First-principles data

Q: What does PBEsol give for MoWO<sub>5</sub> (space group Fmm2)?
A: The density of states within about 0.4 eV of the Fermi level is 0.406 states/eV per atom.

Task: estimate the GFN1-xTB (tight binding) result for ordered CuI<sub>0.25</sub>Cl<sub>0.75</sub> (space group P-43m) (-3% (111) biaxial strain).
Answer: volume 22.2 Å³ per atom

Task: estimate the revPBE result for PbFe<sub>2</sub>TiO<sub>6</sub> (space group R3).
Answer: calculated band gap 0.82 eV

Q: What does PBEsol give for InLiH<sub>2</sub>F<sub>2</sub> (space group R3m) (at 8 gigapascals)?
A: The lattice constant a is 3.793 Å, the lattice constant c is 13.95 Å, the density is 4.638 g/cm³, the mean distance to the nearest neighbour is 1.849 Å, the shortest distance from In to its first shell of neighbours is 1.726 Å and the longest distance from In to its first shell of neighbours is 1.726 Å.

Task: estimate the PBE result for ordered Sc<sub>0.5</sub>In<sub>0.5</sub>N (space group R-3m) (ε_[1-100] = +2.4%, uniaxial).
Answer: mean transverse strain -0.518 %

Task: estimate the HSE06 result for a freestanding sheet of AlPN<sub>2</sub> (in-plane ε<sub>xx</sub> = ε<sub>yy</sub> = +1.6%).
Answer: calculated smallest direct gap 2.963 eV

Q: What does PBEsol give for ordered Zr<sub>0.5</sub>Hf<sub>0.5</sub>O<sub>2</sub> (space group P2<sub>1</sub>/c) (ε_[001] = -2.25%, uniaxial) (remark: without LO-TO splitting)?
A: The highest zone-center phonon is 784 cm⁻¹.

Task: estimate the PBEsol result for La<sub>2</sub>ScTa (space group Pmm2).
Answer: formation energy 0.46 eV per atom

Q: What does PBEsol+D3(BJ) give for silver hydrogen difluoride (AgHF<sub>2</sub>) (space group R-3m) (fixed NaHF<sub>2</sub> cell)?
A: The calculated smallest direct gap is 1.131 eV.

Q: What does LDA give for ordered Cd<sub>0.5</sub>Zn<sub>0.5</sub>Te (space group R3m) (-1.5% (0001) biaxial strain)?
A: The lattice constant a is 4.311 Å, the lattice constant c is 21.84 Å, the density is 6.138 g/cm³, the mean distance to the nearest neighbour is 2.632 Å, the shortest distance from Cd to its first shell of neighbours is 2.726 Å and the longest distance from Cd to its first shell of neighbours is 2.755 Å.

Q: What does PBE give for δ-vanadium(III) nitride?
A: The density of states within about 0.2 eV of the Fermi level is 0.851 states/eV per atom, the shear modulus (Hill average) is 163.3 GPa, the Young's modulus (Hill average) is 418.1 GPa, the elastic constant C11 is 616.0 GPa, the elastic constant C12 is 167.7 GPa and the elastic constant C44 is 131.8 GPa.
Experimentally, it has a shear modulus of 159 GPa (isotropic average) and a Young's modulus of 357 GPa (NaCl type). Experimentally, VN (Fm-3m) has a C11 of 533 GPa (film, line-focus acoustic microscopy) and a C12 of 135 GPa (film, line-focus acoustic microscopy). Experimentally, VN (cubic, Fm-3m) has a C44 of 132 GPa (epitaxial single-crystal film on MgO(001), 2.6 um thick, SAW velocity directional variation).

Task: estimate the LDA result for Hf<sub>2</sub>Ti<sub>3</sub>CN<sub>4</sub> (space group C2/m).
Answer: volume 10.1 Å³ per atom

Task: estimate the LDA result for SnPtS<sub>4</sub> (space group P-3m1) (remark: doubtful: it includes the strain energy of another functional's geometry).
Answer: formation energy -0.51 eV per atom

Q: What does r²SCAN give for zinc-blende gallium monophosphide (space group F-43m)?
A: The calculated band gap is 1.85 eV.
Measurements on it find a band gap of 2.25 eV (zincblende, indirect).

Task: estimate the PBE result for Cu4CoNiSn2 (space group Amm2) (+2.4% uniaxial strain along [001]).
Answer: lattice constant a 4.294 Å, lattice constant b 5.303 Å, lattice constant c 9.823 Å, density 9.044 g/cm³, mean distance to the nearest neighbour 2.576 Å and shortest distance from Cu to its first shell of neighbours 2.517 Å

Q: What does RPBE give for ordered In<sub>0.25</sub>Ga<sub>0.75</sub>P (space group R3m)?
A: The electron effective mass is 0.09 electron masses.

Q: What does PBEsol give for kalsilite (KAlSiO<sub>4</sub>) (space group P6<sub>3</sub>)?
A: The static dielectric constant is 6.8.

Task: estimate the PET-MAD-S 1.6 (machine-learned potential) result for KNa5S6 (space group Amm2).
Answer: formation energy -1.03 eV per atom

Q: What does PET-OMAD-S (machine-learned potential) give for Ba<sub>2</sub>TiSbS<sub>6</sub> (space group P-3m1)?
A: The lowest optical phonon at the zone centre (negative if imaginary) is 19.34 cm⁻¹.

Task: estimate the PBE result for Hf<sub>3</sub>SnO<sub>8</sub> (space group Pmm2) (ε_[100] = -2%, uniaxial).
Answer: volume 11.4 Å³ per atom

Task: estimate the r²SCAN result for ReSTe (space group F-43m).
Answer: bulk modulus 80 GPa

Task: estimate the PBE result for PdNi<sub>2</sub>ZnSb<sub>4</sub> (space group P2/m) (+3% (100) biaxial strain).
Answer: volume 20.6 Å³ per atom

Task: estimate the PBE+U result for Eu2Rh4Pt3In16 (space group Cmmm).
Answer: largest spin moment on one atom 6.730 μB

Task: estimate the LDA result for Hf<sub>4</sub>CoIr<sub>3</sub>Sb<sub>4</sub> (space group P-43m).
Answer: calculated smallest direct gap 1.226 eV

Q: What does PBE give for FeIr<sub>2</sub>Sn<sub>3</sub> (space group Cmmm)?
A: The magnetic moment is 0.39 μB per atom.

Task: estimate the PBE result for NiTe (space group R-3m) (remark: doubtful: it includes the strain energy of another functional's geometry).
Answer: formation energy -0.13 eV per atom
Experimentally, NiTe (NiAs type, P63/mmc) has a formation enthalpy of -8.52 kcal/mol (298 K).

Task: estimate the r²SCAN result for La<sub>2</sub>BiAlO<sub>6</sub> (space group P-6m2).
Answer: formation energy -2.93 eV per atom

Task: estimate the PBE result for In<sub>2</sub>AlP<sub>2</sub>Sb (space group P3m1).
Answer: volume 27.4 Å³ per atom

Task: estimate the PET-OMat-S (machine-learned potential) result for AgCuAs2S2 (space group Pmn21).
Answer: volume 21.8 Å³ per atom

Task: estimate the SevenNet-0 (machine-learned potential) result for TiPtSSe3 (space group P3m1) (remark: doubtful: it includes the strain energy of another functional's geometry).
Answer: formation energy -0.77 eV per atom

Q: What does AM05 give for YScInN<sub>3</sub> (space group P3m1) (+2.4% [11-20]/[0001] shear strain)?
A: The calculated smallest direct gap is 1.982 eV.

Task: estimate the TPSS result for ordered AlP<sub>0.2</sub>As<sub>0.8</sub> (space group Cm).
Answer: hole mass (harmonic mean over directions) 0.275 m_e